RbBe2BO3F2 (R32): theory against experiment

Lattice constant c. Calculations give 19.74 Å with r2SCAN, 20.52 Å with PBE and 19.81 Å with PBEsol. Measurements give 19.82 Å (293 K, diffraction) and 19.758 Å (R32, single crystal, X-ray diffraction).

Band gap. Calculations give 6.27 eV with AM05, 7.90 eV with HSE06@PBE, 6.28 eV with revPBE+D3(BJ), 6.21 eV with RPBE+D3, 6.06 eV with PBEsol, 5.94 eV with PBE, 6.00 eV with WC, 9.78 eV with mBJ, 10.94 eV with DD-r2SCANH with spin-orbit coupling, 6.17 eV with LDA+SOC, 5.59 eV with LDA, 6.76 eV with r2SCAN, 8.83 eV with GW (G0W0 from PBE) and 7.94 eV with HSE06. Measurements give 7.75 eV (optical gap, UV absorption edge) and 8.18 eV (optical gap, UV absorption edge).

Lattice constant a. Calculations give 4.448 Å with PBEsol, 4.475 Å with PBE and 4.442 Å with r2SCAN. Measurements give 4.439 Å (293 K, diffraction) and 4.434 Å (R32, single crystal, X-ray diffraction).

Volume. Calculations give 12.81 Å³/atom with HSE06, 12.1 Å³/atom with r2SCAN+D3(BJ), 12.57 Å³/atom with PBEsol, 13.18 Å³/atom with SevenNet-l3i5 (machine-learned potential), 13.37 Å³/atom with MACE-MPA-0 (machine-learned potential), 12.51 Å³/atom with PET-MAD-S 1.6 (machine-learned potential), 12.64 Å³/atom with PET-OMAD-S (machine-learned potential), 12.49 Å³/atom with r2SCAN, 13.18 Å³/atom with PBE, 12.2 Å³/atom with M06-SX, 12.65 Å³/atom with PET-OMat-S+D3(BJ) (machine-learned potential), 12.13 Å³/atom with r2SCAN+rVV10, 12.78 Å³/atom with mBEEF and 11.69 Å³/atom with LDA+SOC. Measurements give 12.53 Å³/atom (293 K, diffraction).